Computed values

| compound | symmetry | system | functional | remark | result | experiment |
|---|---|---|---|---|---|---|
| MgHgI₄ | P2₁/m | nanosheet, layer number N = 1 | PBE+D3(BJ) | - | CBM effective mass 0.47 m_0 | - |
| MnP-type palladium monosilicide | - | - | DFT-LDA | doubtful: it includes the strain energy of another functional's geometry | ΔEf -0.6 eV per atom | formation enthalpy -57.7 kJ/mol (298 K) |
| ZrTi₄N₅ | C2/m | neutral vacancy on the Ti sublattice (V_Ti) (site 2 of 2), supercell size: 30 atoms | revTPSS | - | electronic density of states near the Fermi level (within about 0.4 eV) 0.327 states/eV per atom | - |
| LaYScTl9 | P3m1 | - | MACE-MPA-0 (machine-learned potential) | - | cell volume per atom 27 A^3/atom | - |
| PdNiSi2 | P21/m | (010) surface, 6.7 Å film | r2SCAN meta-GGA | - | electronic density of states near the Fermi level (within about 0.2 eV) 0.380 states/eV per atom | - |
| TiNbN2 | P3m1 | (11-20) surface, 6.4 Å film | DFT (PBE) | - | mean nearest-neighbor separation 1.938 angstrom; geometric slab thickness excluding atomic radii 4.864 angstrom; smallest interatomic separation 1.889 angstrom | - |
| YVAs₄(100) | Pmn2₁ | thickness t = 5.3 Å | PET-OMat-S (machine-learned potential) | - | γ_surf 0.7 J/m2 | - |
| 1T-palladium ditelluride | - | - | SCAN | - | calculated energy band gap 0.0 eV | band gap 0 eV (C6, a metal, no gap) |
| orthorhombic Ba2SiO4 | Pnma | neutral O vacancy (site 1 of 3), 28-atom cell, from the pure elements | BLYP+D3 | doubtful: it includes the strain energy of another functional's geometry | formation energy 5.9 eV | - |
| SrSi₆N₈ | Imm2 | substitutional C on the N site (C_N) (site 1 of 3), 12.5% C doping | r2SCAN meta-GGA | - | net spin magnetization integrated over the cell 1 μB; maximum spin magnetic moment on a single atom 0.361 μB | - |
| Sc₂GaAl₃N₆ | C2/m | - | DFT (PBEsol) | - | crystallographic density Dx 4.750 g/cm^3; mean nearest-neighbor separation 2.071 angstrom; unit cell dimension a 5.173 angstrom; unit-cell edge length b 8.968 angstrom; cell length c 5.183 angstrom; lattice parameter β (conventional cell) 109.3 ° | - |
| anti-NiAs-type niobium mononitride | - | substitutional Ta on the Nb site (Ta_Nb), 12.5% Ta doping | DFT (PBEsol) | - | unit cell dimension a 2.957 angstrom; cell length c 5.518 angstrom; mean dopant–neighbour distance over the 6 closest atoms 2.182 angstrom; ΔV_atom/V_atom -0.001 % | - |
| CoNiSi₄ | R3̄m | substitutional Cu on the Si site (Cu_Si) (10-fold site), 1-in-16 replacement | DFT (PBE) | - | ΔE_sub 1.2 eV | - |
| cristobalite-type boron arsenate | - | neutral vacancy on the O sublattice (V_O), supercell size: 30 atoms, reference: pure elements | DFT-LDA | doubtful: it includes the strain energy of another functional's geometry | formation energy 2.5 eV | - |
| germanium monosulfide | R3m | - | rev-vdW-DF2 | - | cell volume per atom 21 A^3/atom | GeS (Pnma): volume 20.48 Å³/atom (diffraction) |
| Mg₂Zn₂SSe₃ | P3m1 | substitutional Al on the Zn site (Al_Zn) (next to 4 Se), 25% Al doping | DFT (PBEsol) | - | calculated largest eigenvalue gap in the neighborhood of the Fermi level 0.996 eV; calculated energy separation between the highest filled and lowest empty states 0.000 eV | - |
| PdSeS(010) | P2₁/c | thickness t = 5.7 Å | HSE06 hybrid DFT | - | calculated direct gap Eg,dir 1.544 eV | bulk PdSeS (alloy, Pbca): band gap 0.65 eV |
| CdZnTe₂(112̄0) | P3m1 | thickness t = 6.8 Å | HSEsol | - | calculated energy band gap 2.6 eV | - |
| Fe₄Mn₂CoPt | P4/mmm | - | r2SCAN meta-GGA | - | electronic density of states near the Fermi level (within about 0.4 eV) 0.712 states/eV per atom; spin polarisation in the vicinity of the Fermi level -59.92 %; maximum spin magnetic moment on a single atom 3.328 μB | - |
| B2 CoAl | Pm-3m | - | DFT (PBEsol) | - | electronic density of states near the Fermi level (within about 0.2 eV) 0.406 states/eV per atom | - |
| titanium | - | (0001)-oriented film, approx. thickness 12 Å, Ta instead of the outermost Ti | DFT (PBEsol) | - | mean nearest-neighbor separation 2.843 angstrom; distance between the outermost atomic planes 9.237 angstrom; distance from a substituted site to the nearest host atom in the film 2.837 angstrom | - |
| FeCoB₂(100) | Pmn2₁ | thickness t = 9.0 Å | DFT (PBEsol) | - | mean nearest-neighbor separation 1.924 angstrom; geometric slab thickness excluding atomic radii 7.414 angstrom; smallest interatomic separation 1.790 angstrom | - |
| CoNiCu(100) | C2/m | thickness t = 18.3 Å | DFT (PBE) | - | vacuum work function 5.2 eV | - |
| NbWSe₃Te | P3m1 | substitutional Bi on the Te site (Bi_Te), 25% Bi doping | DFT (PBE) | - | electronic density of states near the Fermi level (within about 0.4 eV) 0.390 states/eV per atom | - |